Computed values

At the r²SCAN level, PbGeSiO6 in P2 shows a calculated VBM–CBM gap of 2.11 eV. At the PBE+U level, Cs2F9KNi2 in P63/mmc, no. 194 shows a unit-cell parameter a of 6.161 Å and a c of 15.17 Å. At the EAM (force field) level, CuTi in P-6m2, no. 187 (under biaxial strain of -2.4% in the (0001) plane) (remark: doubtful: it relaxed to a cell whose proportions differ from the given one's by over 8%) shows an atomic volume of 14.5 Å³/atom. As measured, unstrained CuTi (P4/mmm) has a volume of 14.08 Å³/atom (diffraction). At the GGA-PBE level, ordered W0.5Mo0.5N in Pmm2, no. 25 (under biaxial strain of +2% in the (010) plane) shows an atomic volume of 10.6 Å³/atom.